{"formula": "BaMg2P2O8", "sg": "P-3", "case": "(10-11) surface, 4.0 Å film", "xc": "HISS", "ionization potential [eV]": 8.21}
{"formula": "ZrAuGe₂", "sg": "P4/nmm", "case": "substitutional Al impurity at the Ge site (next to 4 Ge and 4 Zr), 1/16 substitution", "xc": "r2SCAN+D3(BJ)", "density of electronic states g(E) within roughly 0.4 eV on either side of the Fermi level [states/eV per atom]": 0.416}
{"formula": "PdGeBi (1 0 0)", "sg": "C2/m", "case": "8.8 Å thick film", "xc": "DFT-r2SCAN", "γ_surf [J m-2]": 0.50}
{"formula": "TiBr2I", "sg": "Cmcm", "xc": "PBEsol+DMFT", "largest lasting magnetic moment of any d shell in the paramagnetic regime [Bohr magnetons]": 0.644, "max. d-shell μ_inst [Bohr magnetons]": 1.487}
{"formula": "Mg₈La", "sg": "I4/mmm", "xc": "DFT-PBEsol", "cell volume per atom [A^3/atom]": 24.4}
{"formula": "HfPtPdCu", "sg": "I4̄m2", "case": "neutral Pd-on-Pt antisite defect, 32-atom supercell, elemental reference states", "xc": "DFT-PBEsol", "ΔEf [eV]": 0.46}
{"formula": "MnAu₅Cu₂", "sg": "Pbam", "case": "neutral Au-on-Cu antisite defect, 32-atom supercell, elemental reference states", "xc": "SevenNet-l3i5 (machine-learned potential)", "ΔEf [eV]": -0.02}
{"formula": "B₇P₄AsSb₂", "sg": "Cm", "case": "neutral Sb vacancy defect (site 1 of 2), 28-atom supercell, elemental reference states", "xc": "DFT-r2SCAN", "ΔEf [eV]": 3.81}
{"formula": "HfTaV₂Ge₂", "sg": "P4mm", "case": "neutral Hf-on-vanadium antisite defect, 24 atoms/cell", "xc": "v2-sregTM", "density of electronic states g(E) within roughly 0.4 eV on either side of the Fermi level [states/eV per atom]": 0.463}
{"formula": "Y3Rh2Au3", "case": "(10-10) film, about 12 Å thick (on the ordered crystal's own axes), with Pd for the outermost Rh", "xc": "DFT-r2SCAN", "remark": "doubtful", "density of electronic states g(E) within roughly 0.2 eV on either side of the Fermi level [states/eV per atom]": 0.574}
{"formula": "WCrO4", "sg": "Cmmm", "case": "(010) surface, 13.4 Å film", "xc": "PBEsol+DMFT", "remark": "not the ground state", "largest lasting magnetic moment of any d shell in the paramagnetic regime [Bohr magnetons]": 3.602, "max. d-shell μ_inst [Bohr magnetons]": 3.718}
{"formula": "Sc₂₆CdN₂₇", "sg": "Fm3̄m", "xc": "DFT-r2SCAN", "density of electronic states g(E) within roughly 0.4 eV on either side of the Fermi level [states/eV per atom]": 0.133}
{"formula": "Cu2MoCl6", "case": "neutral Cl vacancy in a sheet, 36-atom cell", "xc": "DFT-r2SCAN", "remark": "doubtful", "workfunction [eV]": 5.95}
{"formula": "NaCoF3", "sg": "Pnma", "xc": "DFT-HSE06", "remark": "not the ground state", "highest spin moment of any atom [Bohr magnetons]": 2.744, "measured": "ordered moment = 2.89 μB (for Co, 4 K, powder neutron diffraction)"}
{"formula": "CoSiGe", "sg": "P4/nmm", "xc": "DFT-HSE06", "calculated energy band gap [eV]": 0.00}
{"formula": "Ta₂Pd₉Zn", "sg": "P4/mmm", "case": "substitutional W impurity at the Ta site, 1/8 substitution", "xc": "r2SCAN+SOC", "density of electronic states g(E) within roughly 0.4 eV on either side of the Fermi level [states/eV per atom]": 0.445}